Computed values

RhNi2Zn3 (P4/mmm) by GGA-PBEsol -> phonon-limited resistivity at 300 K 6.5 μΩ cm
HfAuZn (P-6m2) by GGA-PBEsol -> phonon-limited resistivity at 300 K 24.8 μΩ cm
TiTaNbC3 (P4mm) by GGA-PBEsol -> phonon-limited resistivity at 300 K 19.1 μΩ cm
LaLi4In (Cmmm) by GGA-PBEsol -> phonon-limited resistivity at 300 K 43.8 μΩ cm
MgTiCu2Ga2 (P-3m1) by GGA-PBEsol -> phonon-limited resistivity at 300 K 13.2 μΩ cm
Hf3Cu (P4/mmm), on the lattice of Hf3Pd by GGA-PBEsol -> phonon-limited resistivity at 300 K 49.5 μΩ cm
TiTa2Ru (I4/mmm) by r²SCAN -> phonon-limited resistivity at 300 K 17.6 μΩ cm
TaV2N (C2/m) by GGA-PBEsol -> phonon-limited resistivity at 300 K 22.9 μΩ cm
Ba2ZnCu (P4/mmm), on the lattice of Ba2AuCu by GGA-PBEsol -> phonon-limited resistivity at 300 K 51.3 μΩ cm
Ti2NbSi2 (P4/mbm) by GGA-PBEsol -> phonon-limited resistivity at 300 K 16.0 μΩ cm
PtNiGe (P4/nmm) by GGA-PBEsol -> phonon-limited resistivity at 300 K 11.7 μΩ cm
metallic rhodium (P63/mmc), +2% biaxial strain in the (0001) plane, other dimensions held by GGA-PBEsol -> phonon-limited resistivity at 300 K 9.1 μΩ cm; vs lab value: unstrained Rh (Fm-3m): resistivity = 4.51 μΩ cm (293 K, cold worked)
Sc4SnO2Se (P-6m2) by r²SCAN -> phonon-limited resistivity at 300 K 45.3 μΩ cm
TiNb5N6 (P-62m) by r²SCAN -> phonon-limited resistivity at 300 K 35.1 μΩ cm
Ta2WMoP4 (Amm2) by r²SCAN -> phonon-limited resistivity at 300 K 17.0 μΩ cm
Sc3S4 (I4/mmm), -1.6% biaxial strain in the (100) plane by r²SCAN -> phonon-limited resistivity at 300 K 23.0 μΩ cm
yttrium nickel borocarbide (I4/mmm) by GGA-PBEsol -> phonon-limited resistivity at 300 K 28.7 μΩ cm; vs lab value: resistivity = 50 μΩ cm (polycrystal, 300 K, four-probe)
Pt5SnSi (P4/mmm) by r²SCAN -> phonon-limited resistivity at 300 K 17.9 μΩ cm
Ca4Cu (Pm-3m) by r²SCAN -> phonon-limited resistivity at 300 K 13.6 μΩ cm
Nb2VCN2 (Cm) by r²SCAN -> phonon-limited resistivity at 300 K 36.3 μΩ cm
SrIr2Ge2 (I4/mmm) by r²SCAN -> phonon-limited resistivity at 300 K 17.9 μΩ cm
CrB-type titanium monoboride by r²SCAN -> phonon-limited resistivity at 300 K 15.1 μΩ cm; vs lab value: TiB (rhombic, Pnma): resistivity = 40 μΩ cm
Zr2CO (R-3m), at 4 GPa by r²SCAN -> phonon-limited resistivity at 300 K 16.0 μΩ cm
Mo4ZnInC2 (P-6m2) by GGA-PBEsol -> phonon-limited resistivity at 300 K 26.5 μΩ cm
L12 Au3Ni (Pm-3m) by GGA-PBEsol -> phonon-limited resistivity at 300 K 4.3 μΩ cm
Ca3Si5 (P-62m) by GGA-PBEsol -> phonon-limited resistivity at 300 K 61.8 μΩ cm
Ta2Rh (I4/mcm), on the lattice of Ta2Co by GGA-PBEsol -> phonon-limited resistivity at 300 K 35.7 μΩ cm
Ti2AuZn (I4/mmm), on the lattice of Ti2PdZn by r²SCAN -> phonon-limited resistivity at 300 K 23.4 μΩ cm
Cu7Ge (Fm-3m) by r²SCAN -> phonon-limited resistivity at 300 K 6.3 μΩ cm
Lu4SnN2S (P-6m2) by GGA-PBEsol -> phonon-limited resistivity at 300 K 20.8 μΩ cm
Sr2HfAlO6 (Fm-3m) by r²SCAN -> phonon-limited resistivity at 300 K 33.0 μΩ cm
WMoRu4Rh2 (Amm2) by r²SCAN -> phonon-limited resistivity at 300 K 15.0 μΩ cm